Simulation summary

* titanium vanadium silicide Ti3VSi4 [Pmmm, No. 47], -1.5% (010) biaxial strain: MACE-MPA-0 (machine-learned potential) volume 14.0 Å³/atom
* barium strontium zirconium oxide BaSrZr2O6 [P4/mmm, No. 123]: LDA volume 13.9 Å³/atom
* calcium titanium tin oxide Ca2TiSnO6 [P4/mmm, No. 123]: MACE-MPA-0 (machine-learned potential) volume 12.6 Å³/atom
* SeSn3Te2 [P-3m1, No. 164], -2.25% (0001) biaxial strain: PET-OMAD-S (machine-learned potential) volume 28.9 Å³/atom
* magnesium cadmium mercury telluride Mg2Cd3HgTe6 [Cm, No. 8]: MACE-MPA-0 (machine-learned potential) volume 36.2 Å³/atom
* In3AlAs4 [Pmmm]: PET-MAD-S 1.6 (machine-learned potential) volume 22.8 Å³/atom
* strontium calcium ruthenium oxide SrCaRu2O6 [Imm2, No. 44], -0.75% axial strain in the [100] direction: SevenNet-l3i5 (machine-learned potential) volume 12.2 Å³/atom
* HLiO [P4/nmm, No. 129], +0.75% axial strain in the [100] direction: PBE+D3 volume 8.5 Å³/atom; vs experiment: unstrained HLiO (P4/nmm): volume = 9.08 Å³/atom (diffraction)